Calculated properties

[PBE] CaCuH₃ (No. 221), Ga replacing Cu (Ga_Cu), 1 out of 8: average DOS within approximately ±0.4 eV of the Fermi level = 0.055 states/eV per atom
[revPBE] CoCl₂ (No. 164), 2D form, 2 monolayers: magnetization M = 1.00 μB/atom
[PBE] InGa5N6 (P3m1), neutral N vacancy (site 1 of 6), 36-atom cell, from the pure elements: E_form = 3.38 eV
[PBE+D3(BJ)] CuPt-ordered GaAlAs₂, (112̄0)-oriented surface, 6.1 Å thick film: ionization potential (IP) = 5.19 eV
[LDA] ZrPtSi (No. 216), (110)-oriented surface, 10.7 Å thick film (remark: doubtful: it includes the strain energy of another functional's geometry): specific surface energy = 2.42 J m-2
[PBE] WMoSi₄ (No. 67), (110)-oriented surface, 7.9 Å thick film: work function φ = 4.79 eV
[PET-OMAD-S (machine-learned potential)] SnSi₂CGe₂ (No. 44): mean atomic volume = 19.0 Å³/atom
[rev-vdW-DF2] CrTaSe4 (Pmn21): magnetization M = 0.45 μB/atom
[PBE] TaRuNiAl (P4mm), (110) surface, 10.7 Å film: work function φ = 4.45 eV
[vdW-DF-C09] LaB₄C₂ (No. 38), neutral C-site vacancy (V_C), 28-atom supercell: average DOS within approximately ±0.4 eV of the Fermi level = 0.151 states/eV per atom
[r2SCAN] Si3Ge3N8 (Pm), neutral N vacancy (site 2 of 8), 28-atom cell, from the pure elements (remark: doubtful): E_form = 4.69 eV
[r2SCAN] TiWAl₆ (No. 65), neutral Ti-site vacancy (V_Ti), 32-atom supercell: average DOS within approximately ±0.4 eV of the Fermi level = 0.293 states/eV per atom
[r²SCAN+rVV10] Be3Ti (C2/m), neutral Ti vacancy (16-fold site), 36-atom cell, Be-rich (remark: doubtful: it includes the strain energy of another functional's geometry): E_form = 2.28 eV
[WC] W₂MoSi₆ (No. 12), (100)-oriented surface, 11.7 Å thick film: work function φ = 4.44 eV
[r2SCAN] NbBiCl (No. 156), 2D form, 1-layer: average DOS within approximately ±0.2 eV of the Fermi level = 0.506 states/eV per atom
[PBEsol] hexagonal WSi2 (P6222), neutral Si vacancy, 27-atom cell, W-rich: E_form = 0.77 eV
[r2SCAN] NbO (No. 221), (110)-oriented surface, 7.9 Å thick film: specific surface energy = 2.43 J m-2
[PBEsol] cinnabar HgTe, +2.25% biaxial strain in the (0001) plane: a-axis length = 4.613 Å, unit cell dimension c = 9.980 Å
[PET-OMat-S (machine-learned potential)] NbW2CrP2 (P4mm): mean atomic volume = 14.5 Å³/atom
[LDA] MgZnO₂ (No. 115), neutral O-site vacancy (V_O), 32-atom supercell: mean outward relaxation of the nearest neighbours around the defect = -0.109 Å, maximum change in position of a host atom = 0.252 Å
[PBEsol] In (Fm-3m): ħω_p (directional average) = 10.81 eV, ρ_0λ averaged over transport directions = 6.755 10⁻¹⁶ Ω m²; vs measured: In (I4/mmm): plasma energy = 10.9 eV (unrestricted Drude plus two-Lorentz fit)
[PBE] D023 ZrAl₃, (100)-oriented surface, 6.0 Å thick film: specific surface energy = 1.71 J m-2
[PBEsol] wurtzite BN, (101̄0)-oriented surface, 11.0 Å thick film: specific surface energy = 2.28 J m-2
[PBEsol] MgSn (No. 59) (remark: doubtful: it includes the strain energy of another functional's geometry): E_f = -0.11 eV/atom
[PBE] Sc₄AlGa₃O₁₂ (No. 146) (remark: doubtful: it includes the strain energy of another functional's geometry): E_f = -2.75 eV/atom
[PBE] Hg2ZnS2Se (P3m1) (remark: doubtful): modulus of rigidity (Hill average) = 16.79 GPa, polycrystalline Young's modulus (Hill) = 45.37 GPa, elastic tensor component C11 = 72.11 GPa, elastic tensor component C12 = 37.63 GPa, elastic tensor component C13 = 36.15 GPa, elastic tensor component C33 = 95.92 GPa
[r2SCAN] OsPt₄ (No. 166), (101̄1)-oriented surface, 7.1 Å thick film: average DOS within approximately ±0.2 eV of the Fermi level = 1.230 states/eV per atom
[r2SCAN] ferroelectric LiTaO₃ (No. 161), N replacing O (N_O), 16.7% N substitution: a-axis length = 5.173 Å, unit cell dimension c = 13.95 Å, ⟨d_NN⟩ (dopant site, 4-fold coordination) = 2.157 Å, volumetric strain based on volume per atom = 2.368 %
[PBEsol] hexagonal diamond Sn, (0001)-oriented surface, hydrogen-terminated film, 15.1 Å thick: E_vac − E_CBM = 4.39 eV
[PBEsol+D3] Ga₂AlPAs₂ (No. 119), neutral As on the P site (As_P), 30-atom simulation cell, with respect to the elemental phases: E_form = 0.13 eV
[PBEsol] high-temperature clinoenstatite (MgSiO₃) (No. 15), (001)-oriented surface, 9.8 Å thick film: mean nearest-neighbour distance = 1.687 Å, extent of the slab's atomic coordinates along the surface normal = 8.359 Å, minimum nearest-neighbour distance = 1.558 Å
[PBE] Ta2O5 (Cmmm), neutral O vacancy (site 2 of 3), 28-atom cell, Ta-rich: E_form = 1.78 eV